DFT results

- RbKNaTiOF5 in Imm2: r2SCAN (remark: without LO-TO splitting) highest zone-center phonon frequency 882 cm-1
- cubic Ti6IrBi in Pm-3, no. 200, under biaxial strain of +1% in the (001) plane: HSE06 (remark: without LO-TO splitting) highest zone-center phonon frequency 343 cm-1
- orthorhombic In4AlP4As in Imm2, no. 44, under biaxial strain of +3% in the (010) plane: PET-OMAD-S (machine-learned potential) (remark: without LO-TO splitting) highest zone-center phonon frequency 373 cm-1
- cubic Mg7In in Fm-3m, no. 225: LDA (remark: without LO-TO splitting) highest zone-center phonon frequency 267 cm-1
- orthorhombic CoPdNi4 in Cmmm, no. 65, +2.25% biaxial strain in (001), no Poisson relaxation: PBEsol (remark: without LO-TO splitting) highest zone-center phonon frequency 252 cm-1
- NaCuGa2O4 in P-6m2: r2SCAN (remark: without LO-TO splitting) highest zone-center phonon frequency 737 cm-1
- orthorhombic Ru2CuAl3 in Cmmm, no. 65: r2SCAN (remark: without LO-TO splitting) highest zone-center phonon frequency 393 cm-1
- trigonal SiC in P3m1, no. 156, under biaxial strain of +1.5% in the (11-20) plane: GFN1-xTB (tight binding) (remark: without LO-TO splitting) highest zone-center phonon frequency 734 cm-1; vs experiment: unstrained SiC (3-layer polytype, F-43m): highest zone-centre phonon 795 cm⁻¹ (Raman)
- CaMg2PdPt in Cmcm: PBEsol (remark: without LO-TO splitting) highest zone-center phonon frequency 337 cm-1
- rhombohedral Ta2Co3Cu in R-3m, no. 166: r2SCAN (remark: doubtful: the cells may be in different spin or electronic states, so their differences needn't come from the stated change; without LO-TO splitting) highest zone-center phonon frequency 394 cm-1
- tetragonal Ti2As in I4/mmm, no. 139: r2SCAN (remark: without LO-TO splitting) highest zone-center phonon frequency 382 cm-1
- trigonal CsNaPH in P3m1, no. 156: PBEsol (remark: without LO-TO splitting) highest zone-center phonon frequency 2162 cm-1